| crystal | symmetry | system | functional | remark | result | measured |
|---|---|---|---|---|---|---|
| Ti3C2F | P-4m2 | - | PBEsol | - | electronic density of states near the Fermi level (within about 0.2 eV) 0.886 states/eV per atom | - |
| MgCd$_{3}$Zn$_{2}$S$_{6}$ | No. 156 | (0001) biaxial strain, ε = -1% | PBE | - | hole effective mass m$_{h}$* harmonically averaged over directions 0.442 m₀; E$_{strain}$ 1.737 meV atom⁻¹; mean in-plane stress (negative in compression) -1.032 GPa | - |
| GeSi$_{5}$ | No. 156 | +1% axial strain in the [0001] direction | PBE | - | effective mass of electrons 0.27 m₀ | - |
| InGa$_{2}$AlO$_{6}$ | No. 146 | -2.25% axial strain in the [1$\bar{1}$00] direction | LDA | - | effective mass of electrons 0.27 m₀ | - |
| titanium mononitride | No. 225 | at the lattice parameters of ZrN | PBEsol | without LO-TO splitting | highest Γ-point phonon frequency 267 cm-1 | - |
| In$_{6}$Ga$_{2}$Te$_{7}$S | No. 38 | - | r2SCAN | - | maximum distance from S to its first-shell neighbors 2.497 Å | - |
| copper cobalt tin selenide | No. 5 | (001) biaxial strain, ε = +3% | PBE | - | total magnetic moment per atom 0.0 μB per atom | - |
| boron phosphide | No. 194 | - | r²SCAN+rVV10 | - | V/N 16 Å³ per atom | BP (F-43m): volume = 11.77 Å³/atom (diffraction) |
| silicon dioxide | No. 181 | (0001) biaxial strain, ε = +4.5% | PBEsol | doubtful | hole effective mass m$_{h}$* harmonically averaged over directions 2.616 m₀ | - |
| tantalum(V) oxide | No. 65 | - | PBE | without LO-TO splitting | highest Γ-point phonon frequency 841 cm-1 | - |
| InGa$_{2}$Al$_{2}$Sb$_{5}$ | No. 160 | - | PET-MAD-S 1.6 (machine-learned potential) | - | Hill shear modulus 25.34 GPa; E$_{Hill}$ 64.59 GPa; C$_{11}$ 85.44 GPa; C$_{12}$ 30.36 GPa; C$_{13}$ 25.80 GPa; C$_{33}$ 94.67 GPa | - |
| SrZrO3 | Pm-3m | at 5 GPa | r2SCAN | - | Hill shear modulus 104.0 GPa; E$_{Hill}$ 263.3 GPa; C$_{11}$ 385.4 GPa; C$_{12}$ 88.77 GPa; C$_{44}$ 81.73 GPa | SrZrO3 (perovskite, Pnma) at ambient pressure: Young's modulus = 170 GPa |
| wurtzite boron arsenide | No. 186 | - | CHGNet 0.3.0 (machine-learned potential) | - | V/N 14 Å³ per atom | BAs (F-43m): volume = 13.63 Å³/atom (diffraction) |
| In2Ag3Sn2 | C2/m | - | PET-OMat-S (machine-learned potential) | - | lowest ω$_{opt}$(Γ) (< 0 if imaginary) 20.36 cm-1 | - |
| Fe3C | Pnma | -2.4% biaxial strain in the (001) plane, other dimensions held | PBEsol | doubtful | E$_{strain}$ 19.52 meV atom⁻¹ | - |
| ZnSnO2 | P4mm | - | LDA | - | V/N 16 Å³ per atom | - |
| Fe$_{2}$Co$_{2}$PtNi | No. 99 | +2.4% (001) biaxial strain, out-of-plane dimension fixed | PBE | - | electronic density of states near the Fermi level (within about 0.2 eV) 0.714 states/eV per atom; spin polarization ratio near the Fermi energy -59.48 %; largest atomic spin magnetic moment 2.862 Bohr magnetons; E$_{strain}$ 16.74 meV atom⁻¹; mean in-plane stress (negative in compression) 8.985 GPa | - |
| WTiV$_{2}$O$_{8}$ | No. 6 | +3.6% [010]/[001] shear strain | RPBE | - | total magnetic moment per atom 0.3 μB per atom | - |
| CoNiO$_{2}$ | No. 10 | (001) biaxial strain, ε = +2.4% | SevenNet-l3i5 (machine-learned potential) | doubtful: it relaxed to a cell whose proportions differ from the given one's by over 8% | E$_{strain}$ 7.844 meV atom⁻¹; mean in-plane stress (negative in compression) 5.005 GPa | - |
| Tl$_{6}$SiGeF$_{14}$ | No. 65 | - | r2SCAN | - | lattice parameter a 11.16 Å; b-axis length 11.17 Å; unit-cell parameter c 5.907 Å; theoretical density 7.184 g/cm^3; mean nearest-neighbour distance 2.144 Å; minimum first-shell distance around Si 1.700 Å | - |
| CaWO4 | I41/amd | - | PBE | - | bulk modulus B 70 GPa | CaWO4 (scheelite, I41/a): bulk modulus = 74 GPa (powder, ADXRD in diamond-anvil cell) |
| CoSb$_{6}$S$_{2}$ | No. 189 | - | r2SCAN | - | formation energy per atom 0.3 eV atom⁻¹ | - |
| AuInSSe | No. 156 | - | PBE+D3(BJ) | - | lattice parameter a 4.264 Å; unit-cell parameter c 6.725 Å; theoretical density 6.631 g/cm^3; mean nearest-neighbour distance 2.556 Å | - |
| Cd$_{2}$HfSnO$_{6}$ | No. 146 | - | PBE | - | V/N 14 Å³ per atom | - |
| Re$_{2}$SSe$_{3}$ | No. 156 | - | PBE+D3(BJ) | - | V/N 18 Å³ per atom | - |
| MoWS$_{4}$ | No. 12 | +1% (100) biaxial strain, out-of-plane dimension fixed | PBE+D3(BJ) | doubtful | effective mass of electrons 0.62 m₀ | - |
| La$_{2}$AuAs$_{3}$Si$_{3}$ | No. 38 | under an applied pressure of 1 GPa | vdW-DF-C09 | - | calculated energy gap 0.0 eV | - |
| rhombohedral CK₄PbTe | No. 160 | fixed K₄PbCSe cell | HSE06@PBE | - | calculated direct band gap 1.494 eV | - |
| MoSeTe | P-3m1 | - | LDA | - | formation energy per atom -0.5 eV atom⁻¹ | - |
| SnHfO3 | Pm-3m | at 12 GPa | PBE0@PBE | - | calculated energy gap 3.3 eV | - |
| lead monoxide | - | 2D slab | HSE03 | - | calculated energy gap 3.2 eV | - |
| 21R-silicon carbide | - | +4.5% strain along [1$\bar{1}$00], no Poisson relaxation | PBE | - | calculated direct band gap 2.799 eV | unstrained SiC (3C, F-43m): smallest direct gap = 5.8 eV (X5v-X1c critical point transition, assigned with band calculation, reflectivity) |